Computed values

- AlLaLuO6Y (R3): r²SCAN+D3(BJ) direction-averaged optical dielectric constant 4.200, long-wavelength refractive index n_∞ averaged over polarisation directions 2.050, birefringence Δn (n_e − n_o) -0.103
- CaO5PbZr (P-1): DFT (PBEsol) direction-averaged optical dielectric constant 5.367, long-wavelength refractive index n_∞ averaged over polarisation directions 2.317
- Al2GaIn2N5 (R3m), under uniaxial strain of +2% in the [1-100] direction, other dimensions fixed: r2SCAN meta-GGA (remark: doubtful) direction-averaged optical dielectric constant 5.834, long-wavelength refractive index n_∞ averaged over polarisation directions 2.415
- PbCd4Se5 (Imm2): DFT (PBEsol) direction-averaged optical dielectric constant 7.687, long-wavelength refractive index n_∞ averaged over polarisation directions 2.773
- Cl6RbV (F-43m): DFT (PBEsol) (remark: doubtful) direction-averaged optical dielectric constant 4.374, long-wavelength refractive index n_∞ averaged over polarisation directions 2.091
- Ca4Cs2KRbSb4 (I4mm): r²SCAN+D4 direction-averaged optical dielectric constant 5.507, long-wavelength refractive index n_∞ averaged over polarisation directions 2.347
- Au4BrClK4Rb2 (I-4m2): r2SCAN meta-GGA (remark: doubtful) direction-averaged optical dielectric constant 4.574, long-wavelength refractive index n_∞ averaged over polarisation directions 2.139
- GeMgRb2Te4 (I-42m), (100)-plane biaxial strain: -1.6%: r2SCAN meta-GGA (remark: doubtful) direction-averaged optical dielectric constant 5.819, long-wavelength refractive index n_∞ averaged over polarisation directions 2.412
- AsBaLuO6Sr (F-43m): BLYP direction-averaged optical dielectric constant 4.355, long-wavelength refractive index n_∞ averaged over polarisation directions 2.087, birefringence Δn (n_e − n_o) 0.000
- As7P5Ru3 (P1), under uniaxial strain of +3% in the [010] direction, other dimensions fixed: r2SCAN meta-GGA (remark: doubtful) direction-averaged optical dielectric constant 18.07, long-wavelength refractive index n_∞ averaged over polarisation directions 4.251
- Ge5HfN8 (I-4): DFT (PBEsol) direction-averaged optical dielectric constant 6.259, long-wavelength refractive index n_∞ averaged over polarisation directions 2.502
- Mg3S8Si2Zn (R-3m): r2SCAN meta-GGA direction-averaged optical dielectric constant 5.797, long-wavelength refractive index n_∞ averaged over polarisation directions 2.408
- O4SiZn2-III (Pnma): r²SCAN+D3(BJ)-ATM direction-averaged optical dielectric constant 2.998, long-wavelength refractive index n_∞ averaged over polarisation directions 1.731 [expt.: O4SiZn2 (willemite): refractive index = 1.691 (natural mineral)]
- In2LaN5Sc2 (Imm2): DFT (PBEsol) (remark: doubtful) direction-averaged optical dielectric constant 10.49, long-wavelength refractive index n_∞ averaged over polarisation directions 3.239
- Sc2SnGeO7 (Cm): DFT (PBEsol) direction-averaged optical dielectric constant 3.973, long-wavelength refractive index n_∞ averaged over polarisation directions 1.993
- Br3F4IRb4 (Amm2): DFT (PBEsol) direction-averaged optical dielectric constant 2.916, long-wavelength refractive index n_∞ averaged over polarisation directions 1.708
- Cd3PbSe4 (I-42m): DFT (PBEsol) direction-averaged optical dielectric constant 7.597, long-wavelength refractive index n_∞ averaged over polarisation directions 2.756
- K2O3Se (P-3m1): r²SCAN+D3(BJ) direction-averaged optical dielectric constant 2.533, long-wavelength refractive index n_∞ averaged over polarisation directions 1.592, birefringence Δn (n_e − n_o) -0.055
- CdSe4SnZn (I-4), (001)-plane biaxial strain: -1%: DFT (PBEsol) (remark: doubtful) direction-averaged optical dielectric constant 8.814, long-wavelength refractive index n_∞ averaged over polarisation directions 2.969
- CdSSeZn (Pmn21): r2SCAN meta-GGA direction-averaged optical dielectric constant 5.874, long-wavelength refractive index n_∞ averaged over polarisation directions 2.424
- Lu3ScSe3O4 (Amm2), on the lattice of Lu3ScS3O4: r2SCAN meta-GGA (remark: doubtful: the k-mesh, or the interpolation on it, may be too coarse) direction-averaged optical dielectric constant 11.87
- KNaNb2O6 (Pm): r2SCAN meta-GGA direction-averaged optical dielectric constant 4.839, long-wavelength refractive index n_∞ averaged over polarisation directions 2.200 [expt.: KNaNb2O6 (alloy, Amm2): electronic permittivity = 4.8 (99% dense, 295 K, oscillator fit to infrared reflectivity and THz spectra); Na0.5K0.5NbO3 (alloy, Amm2): refractive index = 2.247 (film, at 670 nm, in the basal plane, 298 K, waveguide refractometry)]
- Ga2InP3 (Cmc21), biaxially strained by +2.4% in the (100) plane, cell otherwise fixed: r2SCAN meta-GGA (remark: doubtful) direction-averaged optical dielectric constant 9.674, long-wavelength refractive index n_∞ averaged over polarisation directions 3.110
- AgAl2CuTe4 (I-42m): DFT (PBEsol) (remark: doubtful) direction-averaged optical dielectric constant 9.980, direction-averaged lattice contribution to the thermal conductivity at 300 K 4.966 W/(m K), basal-plane (⊥ c) lattice thermal conductivity at T = 300 K 5.234 W/(m K), κ_ph ∥ c at 300 K 4.432 W/(m K), average κ_L at 300 K (isotopically pure) 5.027 W/(m K), long-wavelength refractive index n_∞ averaged over polarisation directions 3.159